1. BeGa2O4 [P21/m], +3.6% biaxial strain in the (001) plane, other dimensions held: HSE06@PBE calculated band gap 3.9 eV
2. CrVO4-type PVO4 [No. 63], -2.25% isotropic strain within the (001) plane: DFT-PBEsol density of electronic states g(E) within roughly 0.4 eV on either side of the Fermi level 0.431 states/eV per atom, spin polarisation near the Fermi level 99.99 %, max. atomic spin moment ms 1.869 μB, energy relative to the unstrained structure 8.287 meV/atom, average in-plane stress (tensile positive) -5.604 GPa; vs lab value: PVO4 (Cmcm): ordered moment = 0.8 μB (for V, at 2 K, by neutron diffraction, on a powder)
3. layered perovskite Na2La2Ti3O10, P = 2 GPa: r2SCAN+rVV10 calculated minimum direct energy gap 2.650 eV; vs lab value: Na2La2Ti3O10 (I4/mmm) at ambient pressure: band gap = 3.5 eV (powder)
4. ordered Hf0.25Ti0.75C [No. 12]: DFT (LDA) (remark: doubtful: it includes the strain energy of another functional's geometry) formation enthalpy -1.0 eV/atom
5. BaMnPBi [No. 139]: DFT-PBE V/N 28 Å3/atom
6. R8 germanium, +2% isotropic strain within the (0001) plane: DFT-PBE cell parameter a 10.22 Å, c lattice constant 5.900 Å, density ρ 5.422 g/cm^3, average nearest-neighbour interatomic distance 2.529 Å, shortest Ge–X distance (X in the first shell) 2.516 Å, distance from Ge to its farthest first-shell neighbor 2.576 Å; vs lab value: unstrained Ge (Fd-3m): density = 5.4 g/cm³ (single crystal, 298 K)
7. Li3Al [No. 139]: PET-MAD-S 1.6 (machine-learned potential) (remark: without LO-TO splitting) highest optical phonon frequency at Γ 409 cm^-1
8. MgCdHg3ZnTe6 [No. 1], +2.4% uniaxial strain parallel to [010]: DFT (r2SCAN) energy relative to the unstrained structure 2.438 meV/atom, applied uniaxial stress (σ > 0 for tension) 0.999 GPa
9. gallium nitride (GaN), (0001) biaxial strain, ε∥ = +3%, ε⊥ = 0: DFT-PBEsol softest optical mode frequency at q = 0 (negative if unstable) 139.1 cm^-1, mean electronic dielectric constant ε∞ 6.239, long-wavelength refractive index n∞ averaged over polarisation directions 2.498; vs lab value: unstrained GaN (hexagonal, P63mc): refractive index = 2.33 (at 1240 nm, at 1 eV); unstrained GaN (wurtzite, P63mc): electronic permittivity = 5.4
10. cubic cerium dioxide: SCAN calculated band gap 2.2 eV; vs lab value: band gap = 3.2 eV (fluorite, single crystal, UV-visible absorption)
11. niobium nitride (NbN) [No. 194], same cell size and shape as ZrN: DFT (r2SCAN) average nearest-neighbour interatomic distance 2.295 Å, average distance from the Nb site to its 6 nearest neighbors 2.295 Å
12. Ag2CuSn [No. 156]: PET-OMat-S (machine-learned potential) elastic stiffness constant C44 10.99 GPa, Poisson's ratio from the Hill-averaged bulk and shear moduli 0.439, aggregate compressional wave velocity VP 3.152 km s⁻¹, polycrystalline transverse sound velocity 1.039 km s⁻¹, elastic-constant Debye temperature TD 132.8 K